Computed values

Q: What does DFT (PBE) give for ScSr2VO6 (P4/mmm, no. 123)?
A: The a is 4.014 Å, the lattice parameter c is 7.915 Å, the volumetric mass density is 4.780 g/cm3 and the avg. NN distance r_NN is 2.098 Å.

Q: What does DFT (PBE) give for PdAu3 (C2/m, no. 12) ((100) in-plane biaxial strain of +0.8%)?
A: The a is 9.479 Å, the b-axis lattice constant is 2.989 Å, the lattice parameter c is 9.986 Å, the volumetric mass density is 16.69 g/cm3, the avg. NN distance r_NN is 2.858 Å and the min. Pd–1NN distance is 2.856 Å.

As measured, Mn3P2O8 (P21/c) has a = 5.234, b = 6.674 Å (diffraction, on the paper's own axes).
Q: What does PBE+U give for Mn3P2O8 (P21/c)?
A: The a is 5.314 Å, the b-axis lattice constant is 6.775 Å, the lattice parameter c is 10.13 Å and the cell angle beta (conventional cell) is 116.4 °.

Q: What does DFT (PBE) give for RuCo2NiSi8 (R3m)?
A: The a is 3.808 Å, the lattice parameter c is 38.67 Å, the volumetric mass density is 5.152 g/cm3, the avg. NN distance r_NN is 2.317 Å, the min. Co–1NN distance is 2.257 Å and the first-shell Co bond distance (max.) is 2.346 Å.

Task: estimate the DFT (PBE) result for GaAl4PAs4 (R3m) (+1% biaxial strain in the (0001) plane).
Answer: a 4.062 Å, lattice parameter c 49.00 Å, volumetric mass density 3.617 g/cm3, avg. NN distance r_NN 2.461 Å, min. As–1NN distance 2.479 Å and first-shell As bond distance (max.) 2.489 Å

Q: What does r2SCAN meta-GGA give for In5N2P3 (Cm) (-2% biaxial strain in the (11-20) plane)?
A: The a is 6.640 Å, the b-axis lattice constant is 3.980 Å, the lattice parameter c is 16.02 Å, the volumetric mass density is 5.505 g/cm3, the avg. NN distance r_NN is 2.302 Å and the min. P–1NN distance is 2.458 Å.

Task: estimate the DFT (PBEsol) result for ordered Sn0.5Si0.5ZrO4 (P-42m, no. 111) (at 7.5 GPa).
Answer: a 5.026 Å, lattice parameter c 4.843 Å, volumetric mass density 6.208 g/cm3, avg. NN distance r_NN 1.871 Å and average nearest-neighbor distance at the 4-coordinate Sn site 1.983 Å

Task: estimate the DFT (PBE) result for ordered NiGe0.25Si0.75 (Pm, no. 6) ((001) in-plane biaxial strain of -0.8%).
Answer: a 5.208 Å, b-axis lattice constant 3.348 Å, lattice parameter c 5.741 Å, volumetric mass density 6.497 g/cm3, avg. NN distance r_NN 2.299 Å and min. Si–1NN distance 2.276 Å

Experiment gives K2SiF6 (Fm-3m) a = 8.133 Å (hieratite) and a density of 2.665 g/cm³ (cubic, 290 K).
Q: What does DFT (PBE) give for cubic K2SiF6 (Fm-3m)?
A: The a is 8.283 Å, the volumetric mass density is 2.574 g/cm3, the avg. NN distance r_NN is 1.991 Å, the min. Si–1NN distance is 1.717 Å and the first-shell Si bond distance (max.) is 1.717 Å.

Q: What does DFT (PBE) give for Mo4Te3 (R-3m, no. 166) ((0001) in-plane biaxial strain of -0.8%)?
A: The a is 3.281 Å, the lattice parameter c is 44.67 Å, the volumetric mass density is 9.172 g/cm3, the avg. NN distance r_NN is 2.670 Å, the min. Te–1NN distance is 2.721 Å and the first-shell Te bond distance (max.) is 3.281 Å.

Q: What does DFT (PBEsol) give for Mn6GaSn (P-6m2, no. 187) (+0.8% uniaxial strain parallel to [0001])?
A: The a is 5.225 Å, the lattice parameter c is 4.201 Å, the volumetric mass density is 8.661 g/cm3, the avg. NN distance r_NN is 2.479 Å, the min. Ga–1NN distance is 2.615 Å and the first-shell Ga bond distance (max.) is 2.617 Å.

Q: What does DFT (PBE) give for TaNbO5 (P2/m, no. 10) ((001) in-plane biaxial strain of +0.75%)?
A: The a is 5.799 Å, the b-axis lattice constant is 3.628 Å, the lattice parameter c is 12.01 Å, the volumetric mass density is 4.653 g/cm3, the avg. NN distance r_NN is 1.866 Å and the min. O–1NN distance is 1.808 Å.

Q: What does DFT (PBEsol) give for ordered Hf0.25Zr0.5Ti0.25Se2 (R3m, no. 160)?
A: The a is 4.906 Å, the lattice parameter c is 35.65 Å, the volumetric mass density is 6.976 g/cm3, the avg. NN distance r_NN is 2.634 Å, the min. Se–1NN distance is 2.518 Å and the first-shell Se bond distance (max.) is 2.927 Å.

Q: What does DFT (PBE) give for ordered Ga0.5Al0.5Bi (P-4m2, no. 115)?
A: The a is 4.566 Å, the lattice parameter c is 6.421 Å, the volumetric mass density is 6.383 g/cm3, the avg. NN distance r_NN is 2.790 Å, the min. Bi–1NN distance is 2.789 Å and the first-shell Bi bond distance (max.) is 2.793 Å.

Q: What does DFT (PBEsol) give for Ba2ZrPbO6 (P4/mmm) (+1% uniaxial strain along [001])?
A: The a is 4.223 Å, the lattice parameter c is 8.504 Å, the volumetric mass density is 7.326 g/cm3, the avg. NN distance r_NN is 2.274 Å, the min. Zr–1NN distance is 2.073 Å and the first-shell Zr bond distance (max.) is 2.111 Å.

Task: estimate the DFT (PBEsol) result for ScYTi2O6 (R32, no. 155) (at 4.5 GPa).
Answer: a 5.425 Å, lattice parameter c 12.65 Å, volumetric mass density 5.030 g/cm3 and avg. NN distance r_NN 2.003 Å